Formula; Symmetry; System; measured; Functional; Result
K2ReF4Cl2; P4/mmm, no. 123; P = 6 GPa; -; PBE; "lattice parameter a 4.147 Å; c 9.141 Å; crystallographic density Dx 4.345 g/cm³; avg. NN distance rNN 2.414 Å; d_min(Cl–first shell) 2.932 Å; longest Cl bond length in the first coordination shell 2.945 Å"
L10 NiPd; P4/mmm; -; -; PBE; "lattice parameter a 2.712 Å; c 3.607 Å; crystallographic density Dx 10.34 g/cm³; avg. NN distance rNN 2.632 Å; shortest Pd nearest-neighbor distance 2.632 Å"
HfPtSe4; C2/m; +2.4% biaxial strain in the (100) plane; -; PBE+D3(BJ); "lattice parameter a 13.01 Å; cell length b 3.803 Å; c 6.275 Å; crystallographic density Dx 8.212 g/cm³; avg. NN distance rNN 2.585 Å; d_min(Se–first shell) 2.566 Å"
Er5Pr4Cr10Ge10; Immm, no. 71; -; -; PBE; "lattice parameter a 5.792 Å; cell length b 13.63 Å; c 14.42 Å"
L21 MnCu2Al; -; -; a = 5.98 Å (cF16), density = 6.55 g/cm³ (bcc, 298 K); PBEsol; "lattice parameter a 5.846 Å; crystallographic density Dx 6.949 g/cm³; avg. NN distance rNN 2.531 Å"
calcite-type vanadium borate; -; under biaxial strain of -0.5% in the (0001) plane; unstrained VBO3 (R-3c): a = 4.573, c = 14.32 Å (diffraction); PBE; "lattice parameter a 4.614 Å; c 14.75 Å; crystallographic density Dx 4.021 g/cm³; avg. NN distance rNN 1.515 Å; d_min(B–first shell) 1.385 Å; longest B bond length in the first coordination shell 1.385 Å"
Fe2PtNi; Pmmm, no. 47; -; -; PBEsol; "lattice parameter a 2.609 Å; cell length b 3.617 Å; c 5.148 Å; crystallographic density Dx 12.49 g/cm³; avg. NN distance rNN 2.479 Å; d_min(Pt–first shell) 2.574 Å"
CdTiH3F3; Pmmm, no. 47; -; -; PBEsol; "lattice parameter a 3.641 Å; cell length b 3.820 Å; c 8.631 Å; crystallographic density Dx 3.047 g/cm³; avg. NN distance rNN 1.844 Å; d_min(Cd–first shell) 1.820 Å"
ordered Ba0.5Ca0.5TiO3; P4/mmm, no. 123; -; -; PBEsol; "lattice parameter a 3.918 Å; c 7.817 Å; crystallographic density Dx 5.109 g/cm³; avg. NN distance rNN 2.099 Å; d_min(Ca–first shell) 2.691 Å; longest Ca bond length in the first coordination shell 2.770 Å"
KAgH2O2; Amm2, no. 38; P = 6 GPa; -; PBE; "lattice parameter a 3.457 Å; cell length b 3.522 Å; c 11.62 Å; crystallographic density Dx 4.247 g/cm³; avg. NN distance rNN 1.474 Å; average first-shell bond length around the Ag site 2.364 Å"
wurtzite ZnO; P63mc; +1.5% uniaxial strain along [11-20]; "unstrained ZnO (P63mc): density = 5.67 g/cm³ (298 K); unstrained ZnO (wurtzite, P63mc): a = 3.247 Å (4 K, X-ray powder diffraction)"; PBEsol; "lattice parameter a 3.225 Å; c 5.193 Å; crystallographic density Dx 5.716 g/cm³; avg. NN distance rNN 1.972 Å; d_min(O–first shell) 1.972 Å; longest O bond length in the first coordination shell 1.979 Å"
NiSiC; F-43m, no. 216; -; -; PBEsol; "lattice parameter a 5.004 Å; crystallographic density Dx 5.238 g/cm³; avg. NN distance rNN 2.167 Å"
Ba2Ti2O5S; Pmm2, no. 25; -; -; PBE; "lattice parameter a 4.519 Å; cell length b 7.859 Å; c 4.407 Å; crystallographic density Dx 5.118 g/cm³; avg. NN distance rNN 2.111 Å"
TiWRh2; P4/mmm, no. 123; under biaxial strain of +0.8% in the (001) plane; -; PBEsol; "lattice parameter a 2.804 Å; c 7.402 Å; crystallographic density Dx 12.48 g/cm³; avg. NN distance rNN 2.708 Å; d_min(Ti–first shell) 2.704 Å; longest Ti bond length in the first coordination shell 2.804 Å"
HfZr2O6; Immm; at 8 GPa; -; PBEsol; "lattice parameter a 3.538 Å; cell length b 5.003 Å; c 10.61 Å; crystallographic density Dx 8.079 g/cm³; avg. NN distance rNN 2.159 Å; d_min(O–first shell) 2.154 Å"
ZrZnP; P-62m, no. 189; [0001] axis strained uniaxially by +2.4%; -; PBE; "lattice parameter a 6.687 Å; c 3.792 Å; crystallographic density Dx 6.364 g/cm³; avg. NN distance rNN 2.540 Å; d_min(Zn–first shell) 2.509 Å; longest Zn bond length in the first coordination shell 2.574 Å"
ordered Hf0.5Zr0.5O2; P-4m2, no. 115; [001] axis strained uniaxially by +3%; -; PBE; "lattice parameter a 3.596 Å; c 5.412 Å; crystallographic density Dx 7.918 g/cm³; avg. NN distance rNN 2.060 Å; d_min(Hf–first shell) 2.055 Å; longest Hf bond length in the first coordination shell 2.055 Å"
GaAl5As6; Pmm2, no. 25; under biaxial strain of -1.5% in the (001) plane; -; PBE; "lattice parameter a 3.996 Å; cell length b 11.99 Å; c 5.807 Å; crystallographic density Dx 3.902 g/cm³; avg. NN distance rNN 2.469 Å; d_min(As–first shell) 2.468 Å"
Li5MnO4; Aea2; -; -; PBE+U; "lattice parameter a 4.592 Å; cell length b 9.096 Å; c 9.575 Å"
Co4Pt3Pd; Pmmm, no. 47; P = 8 GPa; -; PBEsol; "lattice parameter a 2.623 Å; cell length b 5.249 Å; c 7.240 Å; crystallographic density Dx 15.45 g/cm³; avg. NN distance rNN 2.590 Å; d_min(Co–first shell) 2.588 Å"
La4Mn3Sb8; P-4m2; -; -; PBE; "lattice parameter a 4.411 Å; c 21.23 Å"
zinc-blende cadmium selenide; F-43m, no. 216; -; a = 6.05 Å (β (cubic)), density = 5.66 g/cm³ (zinc blende); PBE; "lattice parameter a 6.202 Å; crystallographic density Dx 5.329 g/cm³; avg. NN distance rNN 2.686 Å; d_min(Cd–first shell) 2.686 Å; longest Cd bond length in the first coordination shell 2.686 Å"
ordered Ga0.25Al0.75N; P3m1, no. 156; -; -; LDA; "lattice parameter a 3.109 Å; c 10.02 Å; crystallographic density Dx 4.093 g/cm³; avg. NN distance rNN 1.890 Å; d_min(Al–first shell) 1.885 Å; longest Al bond length in the first coordination shell 1.890 Å"
lanthanum oxytelluride (La2O2Te); I4/mmm, no. 139; under biaxial strain of -2% in the (001) plane; unstrained La2O2Te (I4/mmm): a = 4.119, c = 13.085 Å (powder X-ray diffraction); PBE; "lattice parameter a 4.053 Å; c 13.39 Å; crystallographic density Dx 6.602 g/cm³; avg. NN distance rNN 2.611 Å; d_min(Te–first shell) 3.561 Å; longest Te bond length in the first coordination shell 4.584 Å"